First-principles data

We ran PET-OMAD-S (machine-learned potential) on rhombohedral Nb6Re (R-3) and found that its average volume per atom is 17.0 Å³/atom.
When Ca2Ni2GaSn3 (Cm) (at 0.5 GPa) is calculated with MACE-MPA-0 (machine-learned potential), the average volume per atom is 20.8 Å³/atom.
We ran DFT (PBEsol) on CsSnBr3 (P4/mbm) and found that its average volume per atom is 37.9 Å³/atom.
When tetragonal H4MgNa2 (I4/mmm) is calculated with HSE06 hybrid DFT, the average volume per atom is 12.3 Å³/atom.
When monoclinic BiNaS2 (Cm) is calculated with DFT (PBEsol), the average volume per atom is 23.6 Å³/atom.
When Ti2VW3 (P4/mmm) is calculated with DFT (PBEsol), the average volume per atom is 15.1 Å³/atom.
When rhombohedral MgTe4Y2 (R-3m) is calculated with rev-vdW-DF2, the average volume per atom is 31.8 Å³/atom.
We ran r²SCAN+D3(BJ) on triclinic AtCl2I (P-1) and found that its average volume per atom is 35.6 Å³/atom.
When Ga4Al4Te3SeS4 (P3m1) (-3% uniaxial strain along [11-20]) is calculated with HSE06+D3, the average volume per atom is 25.5 Å³/atom.
When orthorhombic ordered TiI2.5Br0.5 (Amm2) (under biaxial strain of +3% in the (001) plane) is calculated with HSE06+D3, the average volume per atom is 38.1 Å³/atom.
When cubic CoV7 (Pm-3) is calculated with mBEEF, the average volume per atom is 12.8 Å³/atom.
When unstrained MnMoO4 (C2/m) is measured, the volume is 14.23 Å³/atom (diffraction). When wolframite-type MnMoO4 (P2/c) (-2.25% biaxial strain in the (001) plane) is calculated with MS-PBEl, the average volume per atom is 11.2 Å³/atom.
When rhombohedral Cd2S3Se2Zn3 (R-3m) is calculated with MACE-MPA-0 (machine-learned potential), the average volume per atom is 19.4 Å³/atom.
When monoclinic Ag7Ni (C2/m) is calculated with HISS, the average volume per atom is 16.8 Å³/atom.
We ran HSE06 hybrid DFT on rhombohedral F3O4SbSn3 (R3) and found that its average volume per atom is 18.8 Å³/atom.
When C16H6S6 (C2/c) at ambient pressure is measured, the volume is 12.73 Å³/atom (160 K, diffraction). We ran PET-MAD-S 1.6+D3(BJ) (machine-learned potential) on monoclinic C16H6S6 (C2/c) (under 0.5 GPa) and found that its average volume per atom is 12.2 Å³/atom.
When tetragonal AsMnPd5 (P4/mmm) (spin-parallel state) is calculated with r2SCAN meta-GGA, the average volume per atom is 15.6 Å³/atom.
We ran sX-LDA on hexagonal AsCaPd (P-6m2) and found that its average volume per atom is 20.3 Å³/atom.
We ran r²SCAN+SOC on Fr4MgP2 (R-3m) and found that its average volume per atom is 48.2 Å³/atom.
When HgMn2GeO6 (R3) is calculated with PET-OMat-S (machine-learned potential), the average volume per atom is 11.6 Å³/atom.
We ran DFT (PBEsol) on monoclinic C3Hf2Ta2 (C2/m) and found that its average volume per atom is 13.0 Å³/atom.
When rhombohedral Pb3Si13 (R3m) (under 4 GPa) is calculated with r2SCAN meta-GGA, the average volume per atom is 22.1 Å³/atom.
When monoclinic Nb2NiSi4Ti (Pm) is calculated with SevenNet-l3i5 (machine-learned potential), the average volume per atom is 14.8 Å³/atom.
When tetragonal CoFe8MnPd2 (I4mm) is calculated with DFT (PBEsol), the average volume per atom is 11.9 Å³/atom.
We ran DFT (PBEsol) on MnIr2 (Cmcm) (remark: not the ground state; doubtful) and found that its average volume per atom is 12.9 Å³/atom.
We ran MS0 on orthorhombic ordered AlSb0.875As0.125 (Fmm2) and found that its average volume per atom is 28.8 Å³/atom.
Measurements on unstrained BaZrF6 (Cmme) find a volume of 15.02 Å³/atom (293 K, diffraction). When BaZrF6 (Fm-3m) (-1.5% biaxial strain in the (110) plane) is calculated with r2SCAN meta-GGA, the average volume per atom is 24.1 Å³/atom.
When rhombohedral CoFe6 (R-3m) (under 1.5 GPa) is calculated with DFT (PBEsol), the average volume per atom is 10.9 Å³/atom.
We ran r²SCAN+SOC on Ru4PtGa5 (P4/mmm) and found that its average volume per atom is 13.7 Å³/atom.
We ran DFT (PBEsol) on tetragonal ordered CdSe0.5Te0.5 (P4/nmm) (uniaxial strain ε = +3% along [100]) and found that its average volume per atom is 24.8 Å³/atom.
In experiments on MgGeO3 (C2/c), the volume is 10.88 Å³/atom (293 K, diffraction). When perovskite MgGeO3 (Pnma) is calculated with r²SCAN+D3(BJ), the average volume per atom is 9.1 Å³/atom.
In experiments on Bi (R-3m), the volume is 35.39 Å³/atom (diffraction). We ran DFT (PBEsol) on orthorhombic Bi (Pnma) and found that its average volume per atom is 33.2 Å³/atom.